Simulation summary

ordered PbSe0.5Te0.5 (space group P4mm, No. 99), uniaxial [001] strain of -1%
functional: DFT-LDA
volume: 29.7 Å³ per atom

MgSiN2 (space group P3m1)
functional: GGA-PBEsol
theoretical smallest direct gap: 1.532 eV
experimental value: MgSiN2 (Pna21): smallest direct gap 6.35 eV (film, optical transmittance)

epsilon-FeSi (space group P213)
functional: vdW-DF2
lowest optical phonon at the zone centre (negative if imaginary): 216.0 cm⁻¹

ordered CdS0.2Te0.8 (space group R3m, No. 160)
functional: DFT-LDA
volume: 31.2 Å³ per atom

CoMn (space group P-6m2)
functional: GGA-PBEsol
remark: doubtful
volume: 10.0 Å³ per atom

δ-TiN, (001)-plane biaxial strain: +0.75%
functional: PET-OMAD-S (machine-learned potential)
energy relative to the unstrained cell: 2.148 meV/atom
mean in-plane stress, positive in tension: 4.822 GPa

ordered Mg0.5Zn0.5O (space group P3m1, No. 156), uniaxial [0001] strain of +1.5%
functional: PBE+D3
theoretical band gap: 1.58 eV
experimental value: Mg0.5Zn0.5O (alloy): band gap 4.5 eV (film)

LaSc2AlN4 (space group P2/m), on the lattice of YSc2AlN4
functional: r²SCAN
theoretical band gap: 0.41 eV

Fe2Co4CdSi (space group R-3m), on the lattice of Fe2Co4ZnSi
functional: GGA-PBEsol
remark: doubtful
density of states within about 0.2 eV of the Fermi level: 0.417 states/eV per atom
spin polarisation near the Fermi level: 4.21 %

RbLaTi2S6 (space group P4/mmm)
functional: GGA-PBE
volume: 21.9 Å³ per atom

zincblende InP (space group F-43m, No. 216)
functional: GGA-PBE
density: 4.577 g/cm³
mean distance to the nearest neighbour: 2.580 Å
lattice constant a: 5.959 Å
shortest distance from In to another atom: 2.580 Å
experimental value: density 4.79 g/cm³ (300 K), a = 5.869 Å (cubic)

InScGaAlS6 (space group R3, No. 146)
functional: SevenNet-0 (machine-learned potential)
bulk modulus: 78 GPa

Ge2Si (space group Imma, No. 74), applied [001]–[100] shear of +2.25%
functional: PET-OMAD-S (machine-learned potential)
energy relative to the unstrained cell: 1.899 meV/atom
shear stress: 1.228 GPa

rocksalt FeO, uniaxial [111] strain of +4.5%
functional: GGA-PBE
net moment: 2.00 μB per atom

ZrTi3Si3Ge (space group Pm, No. 6)
functional: DFT-LDA
density of states within about 0.2 eV of the Fermi level: 0.313 states/eV per atom

Ti2MoN3 (space group P-3m1, No. 164)
functional: GGA-PBE
density of states within about 0.2 eV of the Fermi level: 0.507 states/eV per atom

LiPt7 (space group Fm-3m), +1.6% uniaxial strain along [110]
functional: PET-OMat-S (machine-learned potential)
volume: 15.2 Å³ per atom
experimental value: unstrained LiPt7 (Fm-3m): volume 14.41 Å³/atom (diffraction)

ordered BeSe0.75S0.25 (space group P-43m, No. 215)
functional: PBEsol0
theoretical smallest direct gap: 4.064 eV

CdHg4S5 (space group Imm2)
functional: Stillinger-Weber (force field)
shear modulus (Hill average): 27.19 GPa
Young's modulus (Hill average): 71.85 GPa
Poisson's ratio (Hill average): 0.321
longitudinal speed of sound in a polycrystal: 3.808 km/s
transverse speed of sound in a polycrystal: 1.954 km/s
elastic Debye temperature: 222.6 K

CoRuGeSi (space group P4mm, No. 99)
functional: GGA-PBEsol
volume: 12.7 Å³ per atom

1T-SnSe2 (space group P-3m1, No. 164), (0001)-plane biaxial strain: +1.5%
functional: rev-vdW-DF2
volume: 27.1 Å³ per atom
experimental value: unstrained SnSe2 (P-3m1): volume 25.73 Å³/atom (diffraction)

FeCo2Pd (space group C2/m, No. 12)
functional: r²SCAN
density of states within about 0.2 eV of the Fermi level: 0.685 states/eV per atom
mean Fermi velocity: 4.143 10⁵ m/s
spin polarisation near the Fermi level: -61.65 %
largest spin moment on one atom: 3.103 μB

ordered Mg0.5Cd0.5Te (space group P-4m2, No. 115), -2.4% axial strain along [001] at fixed cross-section
functional: GGA-PBEsol
theoretical band gap: 1.58 eV

La3NbO7 (space group Cmcm, No. 63), uniaxial [100] strain of +1.2%
functional: HSE06@PBE
theoretical smallest direct gap: 4.864 eV

GeBiInSe4 (space group I-4m2, No. 119), under an applied pressure of 2 GPa
functional: GGA-PBE
lattice constant a: 5.742 Å
lattice constant c: 11.10 Å
density: 6.464 g/cm³
mean distance to the nearest neighbour: 2.718 Å
mean distance from the Se site to its first shell of neighbours: 2.833 Å

W3Mo2 (space group Fmmm), -3% biaxial strain in the (001) plane
functional: GGA-PBEsol
longest distance from Mo to its first shell of neighbours: 2.744 Å
strain normal to the (001) plane: 2.649 %

ordered WS1.25Se0.75 (space group Cm, No. 8), Cm ordering, 45% unlike pairs
functional: HSE06@PBE
theoretical smallest direct gap: 1.822 eV

CaCl2-type CaBr2, (100)-plane biaxial strain: +1.2%
functional: GGA-PBEsol
hole mass (harmonic mean over directions): 0.839 m_e
energy relative to the unstrained cell: 0.806 meV/atom
mean in-plane stress, positive in tension: 0.376 GPa

tetragonal perovskite LiLaTi2O6
functional: GGA-PBEsol
remark: doubtful
mean electron mass: 0.60 electron masses

InAlO3 (space group R-3c, No. 167)
functional: r²SCAN
hole mass (harmonic mean over directions): 1.866 m_e

CdGeN2 (space group P3m1, No. 156)
functional: WC
density of states within about 0.2 eV of the Fermi level: 0.141 states/eV per atom

SnO2 (space group P3121, No. 152)
functional: DFT-LDA
lowest optical phonon at the zone centre (negative if imaginary): 106.3 cm⁻¹
mean electronic relative permittivity: 4.424
long-wavelength refractive index (mean over directions): 2.103
experimental value: SnO2 (P42/mnm): electronic permittivity 4.1 (approximate value); SnO2 (rutile, P42/mnm): refractive index 2.006